First-principles data

| compound | symmetry | system | measured | method | calculated band gap [eV] |
|---|---|---|---|---|---|
| Hf3Se5Te | R3 | - | - | HSE06+D3(BJ) | 0.91 |
| C32H34N2O2Se2 | P-1 | - | - | r2SCANh | 1.10 |
| Ta2TiMoSi4 | Pmm2 | +1% uniaxial strain along [010] | - | HISS | 0.00 |
| PdSe2 | Pa-3 | - | PdSe2 (layered pentagonal, Pbca): band gap 0.5 eV (optical transmission and reflection) | HSE06+D3(BJ) | 0.00 |
| BaGa2PbO6 | R-3 | - | - | vdW-DF2 | 1.46 |
| PtSnMoSe6 | P3m1 | - | - | vdW-DF-C09 | 0.00 |
| Zr2WSi2 | P4/mbm | under biaxial strain of +2.4% in the (001) plane | - | rev-vdW-DF2 | 0.00 |
| Bi2S3 | P-421c | - | Bi2S3 (orthorhombic, Pnma): band gap 1.3 eV | hybrid DFT (HSE06) | 1.97 |
| UBi | Fm-3m | - | - | hybrid DFT (HSE06) | 0.00 |
| WSBr4 | P-1 | - | - | MS0 | 1.45 |
| CsRbNa2Cd2O4 | C2 | under biaxial strain of -1.2% in the (001) plane | - | hybrid DFT (HSE06) | 2.67 |
| GaInO3 | P2/m | - | GaInO3 (β-Ga2O3 type, C2/m): band gap 3.3 eV (approximate) | hybrid DFT (HSE06) | 2.31 |
| Mn3Si | Pm-3n | at 4 GPa | Mn3Si (Fm-3m) at ambient pressure: band gap 0 eV (a metal, no gap) | HISS | 0.00 |
| Li2HCl | R-3m | - | - | HSE06@PBE | 5.12 |
| CuGaSiSe4 | Aem2 | - | - | B1WC | 1.40 |
| NiAs-type BeSe | - | external pressure of 2 GPa | BeSe (F-43m) at ambient pressure: band gap 4.0 eV | evGW0@r2SCAN | 1.09 |
| cubic perovskite SrTaO3 | - | - | - | r2SCAN+SOC | 0.00 |
| Sn2TaZrO6 | R3m | - | - | hybrid DFT (HSE06) | 0.00 |
| Hg3S2Se | P-4m2 | P-4m2 atomic arrangement with 22% mixed pairs | - | DFT (PBEsol) | 0.00 |
| SiSe2 | P-3m1 | +1.5% biaxial strain in the (0001) plane | unstrained SiSe2 (phase not stated): band gap 2.4 eV | M06-SX | 1.36 |
| PbCdSn2Se4 | I4/mmm | - | - | AM05 | 0.00 |
| zinc-blende SiGe | F-43m | - | Si0.5Ge0.5 (alloy, amorphous): optical gap 1.43 eV (film, hydrogenated a-Si,Ge:H, about 50 at.% Ge, magnetron sputtered, Tauc plot) | vdW-DF2 | 0.32 |
| Pd3S | Cmcm | -1.5% uniaxial strain parallel to [100] | - | HISS | 0.00 |
| KSe3 | C2 | - | - | hybrid DFT (HSE06) | 2.14 |